SrAu6Ge (R-3m), (11-20) surface, 13.7 Å film by GGA-PBEsol → computed band gap 0.0 eV
Cs2TaBr2I4 (C2/m), (110) surface plane, 6.4 Å film by GGA-PBEsol → computed band gap 0.0 eV
Ca3YZr2N6, (010)-oriented film, about 10 Å thick ({11-20} on the underlying hexagonal axes), with Sr for the outermost Ca by GGA-PBEsol → computed band gap 0.0 eV
UBi2O6 (P-3m1), (11-20) surface plane, 7.7 Å film by HSE06 → computed band gap 3.0 eV
ST12 Ge by r²SCAN → computed band gap 0.7 eV
MgAgSn (F-43m), (110) surface, 4.6 Å film by HSE06 → computed band gap 0.0 eV
pyrite-type ZnO2 by r²SCAN → computed band gap 2.8 eV; vs experiment: ZnO2 (Pa-3): band gap = 4.6 eV (nanostructure, optical absorption)
Ge2SnF8 (C2/m) by HSEsol → computed band gap 4.4 eV
AuGeP2 (I-42d) by TASK → computed band gap 0.0 eV
Ba2Pd6CuP (R-3m) by HISS → computed band gap 0.0 eV
Y2IrNi (P2_1/m), (010) surface plane, 8.1 Å film by HISS+SOC → computed band gap 0.0 eV
Li8Pb3 (C2/m), (110) surface plane, 12.1 Å film by HISS → computed band gap 0.0 eV
Ru3PtNi2 (Pmma), (100) surface plane, 5.6 Å film by HSEsol → computed band gap 0.0 eV
InGaV2O8 (P2) by GGA-PBEsol → computed band gap 1.6 eV
ZrSiSe4 (I41/a) by v2-sregTM (remark: doubtful: the gap is so narrow that the bands may be crossed or inverted) → computed band gap 0.0 eV
In3Ga4Ge2 (P-62m) by SG4 → computed band gap 0.0 eV
Ca5LaN4 (C2/m), (100) surface, 22.7 Å film by GGA-PBEsol → computed band gap 0.0 eV
Ta2WMoP4 (P-6m2) by HSE06 → computed band gap 0.0 eV
CaAu2In2 (I4/mmm), (100) surface plane, 4.3 Å film by GGA-PBEsol → computed band gap 0.0 eV
LiTaIrAl (F-43m), (110) surface plane, 19.4 Å film by HISS → computed band gap 0.0 eV
ZrHgS2 (R-3m), (11-20) surface plane, 5.4 Å film by HSE06 → computed band gap 1.0 eV
ZrNi2Ga, (110) film, about 8 Å thick, with Ge for the outermost Ga by HSE03 → computed band gap 0.0 eV
MnSe2O5 (C2/c), (001) surface plane, 12.7 Å film by r2SCAN+rVV10 → computed band gap 2.3 eV
Pb2CdSTe2 (P-3m1), (11-20) surface plane, 6.5 Å film by HSEsol → computed band gap 1.0 eV
Pu3Ga (Pm-3m), (111) surface, 5.1 Å film by HSE06 (remark: not the ground state) → computed band gap 0.0 eV
Mg6S5Te (C222) by PBEsol0 → computed band gap 4.0 eV
FeAs4 (C2/m), (001) surface plane, 9.3 Å film by HSE12s → computed band gap 0.0 eV
Ba2CaNbO6 (C2/m), (010) surface, 5.9 Å film by EV93 → computed band gap 0.0 eV
Mg3La (P63/mmc), (0001) surface, 7.9 Å film by HSE06 → computed band gap 0.0 eV; vs experiment: bulk Mg3La (Fm-3m): band gap = 0 eV (a metal, no gap)
TaMoS3Se (Pmc2_1), ultrathin sheet, 1 layer by HSE06+D3(BJ) → computed band gap 0.0 eV
CaBi (P4/mmm) by HSE06 → computed band gap 0.0 eV
CsBH4 (F-43m), (110) surface plane, 12.8 Å film by HSE06 → computed band gap 6.2 eV